DFT results

GGA-PBEsol gives the (11-20) face of titanium molybdenum carbide TiMoC (R3m, #160) (6.0 Å thick) a vacuum work function of 3.46 eV.
r²SCAN gives the (100) surface of LaPdGeP (P4/nmm) (12.5 Å film) a vacuum work function of 3.76 eV.
HLE17 predicts that H substituting for O in stishovite (SiO2) (P42/mnm) (25% H) has a computed largest gap near EF of 3.057 eV and a computed energy of the lowest unoccupied state relative to the highest occupied state of 0.000 eV. When undoped SiO2 (P42/mnm) is measured, the optical gap is 8.75 eV (single crystal, 290 K, optical absorption threshold).
GGA-PBEsol gives In replacing Cd (InCd) in chalcopyrite cadmium germanium arsenide (I-42d, #122) (1 out of 10) (remark: doubtful) a substitution energy E_sub of 0.30 eV.
r2SCAN-L predicts that a neutral Pt monovacancy (VPt) (site 3 of 4) in Mg-Pt-Ga compound Mg2Pt9Ga (P4/mmm, #123) (24-site supercell, all Δμ = 0 relative to the elemental phases) (remark: doubtful: it includes the strain energy of another functional's geometry) has a defect formation energy of 1.58 eV.
GGA-PBEsol gives Ga5As4Sb (I-4m2, #119) a volume of 23.8 Å^3/atom.
HSE gives a neutral Mg monovacancy (VMg) (next to 3 Ir, 7 Mg and 4 Pd) in Mg-Ir-Pd compound Mg6IrPd2 (P-3m1, #164) (36-atom simulation cell) a density of electronic states g(E) within roughly 0.4 eV on either side of the Fermi level of 0.303 states/eV per atom.
r²SCAN predicts that Y replacing Mg (YMg) (site 2 of 2) in magnesium cadmium zinc oxide Mg3CdZn2O6 (P-4m2, #115) (1 out of 12) has a lattice parameter a of 3.335 angstrom, a unit cell dimension c of 13.81 angstrom, an average bond length at the dopant site (4 nearest neighbors) of 2.127 angstrom and a change in cell volume per atom of 2.473 %.